Computed values

| crystal | space group | case | method | remark | result | experiment |
|---|---|---|---|---|---|---|
| gallium sulfide (GaS) | Pnnm | (100) facet, d_slab = 10.4 Å | hybrid DFT (HSE06) | - | calculated E_g (direct) 2.523 eV | bulk GaS (P63/mmc): smallest direct gap = 2.92 eV (modulated reflectance at room temperature) |
| CdHg2Zn2Se5 | I-4m2 | - | DFT (r2SCAN) | - | calculated E_g (direct) 0.445 eV | - |
| magnesium iodide (MgI2) | R-3m | two-dimensional (2D) nanosheet, 1 ML | optB86b-vdW | - | calculated E_g (direct) 4.036 eV | - |
| Cs2PtF6 | P-3m1 | - | HSE03 | - | calculated E_g (direct) 4.675 eV | - |
| Nb3TeCl7 | P-3m1 | two-dimensional (2D) nanosheet, 1 ML | vdW-DF2 | - | calculated E_g (direct) 0.810 eV | - |
| KHS | R3m | - | hybrid DFT (HSE06) | - | calculated E_g (direct) 4.349 eV | - |
| Cd2ZnTe3 | C2 | (100) surface, 13.5 Å film | HISS+SOC | - | calculated E_g (direct) 2.201 eV | - |
| stannite Cu2HgGeTe4 | - | (100) facet, d_slab = 12.3 Å | HSEsol+SOC | - | calculated E_g (direct) 0.645 eV | - |
| copper iridium sulfide (CuIrS2) | C2/m | (100) facet, d_slab = 5.8 Å | hybrid DFT (HSE06) | doubtful: the cells may differ in a second way, such as a distortion that only some of them made, so their differences needn't come from the stated change | calculated E_g (direct) 1.674 eV | - |
| In2Sb4Se4Te5 | Cm | two-dimensional (2D) nanosheet, 2-layer | HSE06+D3(BJ) | - | calculated E_g (direct) 0.685 eV | - |
| RbNbCl6 | R-3 | (11-20) surface, 4.7 Å film | N12-SX | - | calculated E_g (direct) 3.743 eV | - |
| RaAs2O6 | P-31m | (10-11) surface, 10.4 Å film | HISS+SOC | - | calculated E_g (direct) 5.795 eV | - |
| anti-B-sesquioxide-type Mg3N2 | - | (001) facet, d_slab = 10.6 Å | hybrid DFT (HSE06) | - | calculated E_g (direct) 0.456 eV | bulk Mg3N2 (anti-bixbyite, Ia-3): band gap = 2.8 eV |
| InAlSe2 | Cc | (010) surface, 4.3 Å film | hybrid DFT (HSE06) | - | calculated E_g (direct) 2.256 eV | - |
| cesium actinium fluoride (CsAc2F7) | Cmmm | (100) facet, d_slab = 15.5 Å | hybrid DFT (HSE06) | - | calculated E_g (direct) 7.439 eV | - |
| TeSO4 | Ima2 | (010) facet, d_slab = 12.3 Å | hybrid DFT (HSE06) | - | calculated E_g (direct) 4.628 eV | - |
| potassium copper oxide (KCuO2) | Cmcm | - | hybrid DFT (HSE06) | - | calculated E_g (direct) 3.403 eV | - |
| CaCu2S2 | P-3m1 | (11-20) surface, 3.8 Å film | DFT (r2SCAN) | - | calculated E_g (direct) 1.749 eV | - |
| beryllium zinc telluride (BeZnTe2) | - | film with its surfaces parallel to the (010) planes, approximately 8 Å in thickness, {11-20}-oriented in the parent hexagonal frame, sulfur in place of the outermost tellurium | hybrid DFT (HSE06) | - | calculated E_g (direct) 3.472 eV | - |
| magnesium cadmium selenide (MgCd2Se3) | Imm2 | (010) facet, d_slab = 19.2 Å | DFT (PBEsol) | - | calculated E_g (direct) 1.405 eV | - |
| MgZn3SeTe3 | Cm | (010) facet, d_slab = 8.5 Å | HISS | - | calculated E_g (direct) 3.217 eV | - |
| Lu2CAt2 | P-3m1 | - | HSE06+D3 | - | calculated E_g (direct) 1.779 eV | - |
| SrNbNO2 | I4cm | (100) facet, d_slab = 11.1 Å | vdW-DF2 | - | calculated E_g (direct) 1.774 eV | bulk SrNbNO2 (perovskite, I4/mcm): band gap = 1.8 eV (powder, UV-vis diffuse reflectance spectroscopy) |
| strontium lanthanum tin oxide (SrLa2SnO6) | P21/c | (001) facet, d_slab = 9.0 Å | N12 | - | calculated E_g (direct) 2.180 eV | - |
| YSeO3F | P21/m | (010) facet, d_slab = 14.0 Å | hybrid DFT (HSE06) | - | calculated E_g (direct) 5.482 eV | - |
| Hg3S2Se | Cc | (010) facet, d_slab = 6.3 Å | DFT (PBEsol) | - | calculated E_g (direct) 0.816 eV | - |
| Ga4TeSeS2 | Pm | - | HISS | - | calculated E_g (direct) 2.192 eV; direction-averaged hole mass m_h (harmonic mean) 0.432 m₀ | - |
| Rb-Ba-Hg-Bi compound RbBaHgBi | F-43m | (110) facet, d_slab = 11.9 Å | hybrid DFT (HSE06) | - | calculated E_g (direct) 1.252 eV | - |
| Cu2CdGeS4 | I-42m | (100) facet, d_slab = 10.9 Å | hybrid DFT (HSE06) | - | calculated E_g (direct) 1.742 eV | bulk Cu2CdGeS4 (wurtz-stannite, Pmn21): band gap = 2.0 eV (300 K, average or recommended value) |
| potassium nickel fluoride (K2NiF6) | Fm-3m | (110) facet, d_slab = 8.6 Å | hybrid DFT (HSE06) | - | calculated E_g (direct) 4.459 eV | - |
| Sc2PAs | P63/mmc | (11-20) facet, d_slab = 7.5 Å | hybrid DFT (HSE06) | - | calculated E_g (direct) 0.901 eV | - |
| β-TeO3 | - | (10-10) facet, d_slab = 7.2 Å | HISS | - | calculated E_g (direct) 3.213 eV | - |